DFT results

Pb<sub>3</sub>SiGe<sub>4</sub> (space group P-43m) / PET-MAD-S 1.6 (machine-learned potential) (remark: without LO-TO splitting) / maximum zone-center phonon frequency (no LO-TO splitting): 329 cm-1
AlN (space group P-6m2) / DFT (LDA) (remark: doubtful: it relaxed to a cell whose proportions differ from the given one's by over 8%; without LO-TO splitting) / maximum zone-center phonon frequency (no LO-TO splitting): 860 cm-1; vs measured: AlN (F-43m): highest zone-centre phonon = 646 cm⁻¹ (film, infrared spectroscopic ellipsometry)
Ga<sub>6</sub>P<sub>3</sub>As<sub>2</sub>Sb (space group Cm) / MACE-MPA-0+D3(BJ) (machine-learned potential) (remark: without LO-TO splitting) / maximum zone-center phonon frequency (no LO-TO splitting): 355 cm-1
rock-salt ScN, biaxially strained by +3% in the (001) plane / DFT-PBE (remark: without LO-TO splitting) / maximum zone-center phonon frequency (no LO-TO splitting): 336 cm-1; vs measured: ScN (Fm-3m): highest zone-centre phonon = 340.7 cm⁻¹ (film, spectroscopic ellipsometry)
HfTe<sub>2</sub> (space group P-3m1), uniaxial strain ∥ [1-100]: -1.5% / r²SCAN+rVV10 (remark: without LO-TO splitting) / maximum zone-center phonon frequency (no LO-TO splitting): 183 cm-1
CaSnF<sub>6</sub> (space group R-3) / DFT-PBE (remark: without LO-TO splitting) / maximum zone-center phonon frequency (no LO-TO splitting): 583 cm-1
GaN, same cell size and shape as AlN / DFT-PBEsol (remark: without LO-TO splitting) / maximum zone-center phonon frequency (no LO-TO splitting): 756 cm-1; vs measured: unstrained GaN (P63mc): highest zone-centre phonon = 692 cm⁻¹ (300 K, inelastic x-ray scattering)
MgLaLuS<sub>4</sub> (space group I4mm) / MACE-MPA-0 (machine-learned potential) (remark: without LO-TO splitting) / maximum zone-center phonon frequency (no LO-TO splitting): 516 cm-1
CoPtPdNi (space group Pmmm) / EAM (force field) (remark: without LO-TO splitting) / maximum zone-center phonon frequency (no LO-TO splitting): 258 cm-1
CdO (space group F-43m), +0.75% biaxial strain in the (001) plane / DFT-PBEsol (remark: without LO-TO splitting) / maximum zone-center phonon frequency (no LO-TO splitting): 339 cm-1; vs measured: unstrained CdO (rocksalt, Fm-3m): highest zone-centre phonon = 262 cm⁻¹ (infrared measurements)
Ga<sub>4</sub>B<sub>2</sub>N<sub>3</sub>As<sub>3</sub> (space group Cm) / PET-MAD-S 1.6 (machine-learned potential) (remark: without LO-TO splitting) / maximum zone-center phonon frequency (no LO-TO splitting): 1672 cm-1
InAlSb2 (space group P3m1), -1% uniaxial strain along [11-20] / PET-OMAD-S (machine-learned potential) (remark: without LO-TO splitting) / maximum zone-center phonon frequency (no LO-TO splitting): 298 cm-1
ordered CuIn<sub>0.5</sub>Ga<sub>0.5</sub>O<sub>2</sub> (space group P-3m1), +2.4% (10-10) biaxial strain, out-of-plane dimension fixed / PET-OMat-S (machine-learned potential) (remark: without LO-TO splitting) / maximum zone-center phonon frequency (no LO-TO splitting): 624 cm-1
RbKZn2F6 (space group P4/mmm) / SevenNet-l3i5 (machine-learned potential) (remark: without LO-TO splitting) / maximum zone-center phonon frequency (no LO-TO splitting): 407 cm-1
TiO<sub>2</sub> (space group P4<sub>2</sub>/nmc) / DFT-PBE (remark: without LO-TO splitting) / maximum zone-center phonon frequency (no LO-TO splitting): 633 cm-1; vs measured: TiO2 (rutile, P42/mnm): highest zone-centre phonon = 826 cm⁻¹ (single crystal, B2g mode)
NaCl-type CdS, biaxially strained by +1.5% in the (001) plane / DFT-PBEsol (remark: without LO-TO splitting) / maximum zone-center phonon frequency (no LO-TO splitting): 169 cm-1; vs measured: CdS (F-43m): highest zone-centre phonon = 246 cm⁻¹ (film, 4.1 nm, 100 K, in situ resonant Raman)
ordered PtNiGe<sub>0.5</sub>Si<sub>0.5</sub> (space group Cm) / SevenNet-l3i5 (machine-learned potential) (remark: doubtful: it relaxed to a cell whose proportions differ from the given one's by over 8%; without LO-TO splitting) / maximum zone-center phonon frequency (no LO-TO splitting): 347 cm-1
LiInBiCl (space group P-6m2) / PET-MAD-S 1.6 (machine-learned potential) (remark: without LO-TO splitting) / maximum zone-center phonon frequency (no LO-TO splitting): 238 cm-1
Pb<sub>3</sub>CGe<sub>2</sub> (space group P3m1) / PET-OMat-S (machine-learned potential) (remark: without LO-TO splitting) / maximum zone-center phonon frequency (no LO-TO splitting): 415 cm-1
cubic SrTiO<sub>3</sub> (space group Pm-3m), uniaxial strain ∥ [110]: -2% / rigid-ion Morse (force field) (remark: without LO-TO splitting) / maximum zone-center phonon frequency (no LO-TO splitting): 721 cm-1; vs measured: unstrained SrTiO3 (cubic perovskite, Pm-3m): highest zone-centre phonon = 546.1 cm⁻¹ (single crystal, 300 K, FTIR reflectivity)
HfZrGe2O8 (space group P-4m2) / DFT-PBEsol (remark: without LO-TO splitting) / maximum zone-center phonon frequency (no LO-TO splitting): 738 cm-1
SrSi<sub>2</sub> (space group P4<sub>1</sub>32) / PET-OMat-S (machine-learned potential) (remark: without LO-TO splitting) / maximum zone-center phonon frequency (no LO-TO splitting): 405 cm-1
RuIr<sub>2</sub>Co<sub>2</sub> (space group I4/mmm) / MACE-MPA-0 (machine-learned potential) (remark: without LO-TO splitting) / maximum zone-center phonon frequency (no LO-TO splitting): 218 cm-1
SnSi<sub>5</sub> (space group P3m1) / DFT (LDA) (remark: without LO-TO splitting) / maximum zone-center phonon frequency (no LO-TO splitting): 494 cm-1